SrCo2As2 (I4/mmm), (101) surface, 7.5 Å film | RPBE | WF 3.86 eV
HfZr3Nb2N6 (P-6m2), Sn_Zr (site 1 of 2), x_Sn = 16.7% | r²SCAN | cell length a 3.105 Å | cell parameter along the c axis 17.13 Å | average distance from the dopant site to its 6 nearest neighbors 2.797 Å | relative change in volume per atom 3.849 %
ScSbSeTe2 (R3m), neutral Te_i, 35-atom cell, chemical potentials of the pure elements | rSCAN (remark: doubtful: it includes the strain energy of another functional's geometry) | formation energy E_f 3.01 eV
(010)-oriented ordered Zr0.5Ti0.5O2 surface (Pc), d_slab = 14.9 Å | LDA | calculated minimum direct band gap 2.899 eV [observed: bulk Zr0.5Ti0.5O2 (alloy, Pbcn): band gap = 3.65 eV (diffuse reflectance at room temperature)]
(010)-oriented ordered Hf0.8Zr0.2N surface (Immm), d_slab = 4.5 Å | PBE | WF 2.81 eV
Th5Bi3 (P6_3/mcm) | r²SCAN+SOC (remark: doubtful: it includes the strain energy of another functional's geometry) | formation enthalpy -0.50 eV/atom
Cr2I3Br3, sheet | RPBE+U (remark: doubtful) | average electron effective mass 4.74 mₑ
ordered W0.5Mo0.5Al5 (P312), neutral Vac_Al (site 2 of 5), 36-atom cell, chemical potentials of the pure elements | PBE | formation energy E_f 1.84 eV
MgZn7O8 (P3m1), N substituting for O (site 8 of 8), 12.5% N | PBEsol (remark: doubtful) | total spin magnetic moment of the cell 0.271 Bohr magnetons | largest local spin magnetic moment μ_spin 0.125 Bohr magnetons
(11-20)-oriented Pd2BiSb surface (P-6m2), d_slab = 8.4 Å | PBE | WF 4.48 eV
KNaBr2F8 (I422), neutral Vac_Br, 24-atom cell, chemical potentials of the pure elements | revPBE+D3(BJ) (remark: doubtful: it includes the strain energy of another functional's geometry) | formation energy E_f 4.26 eV
heazlewoodite (nickel subsulfide) | r²SCAN+rVV10 | DOS near E_F (about ±0.2 eV) 0.420 states/eV per atom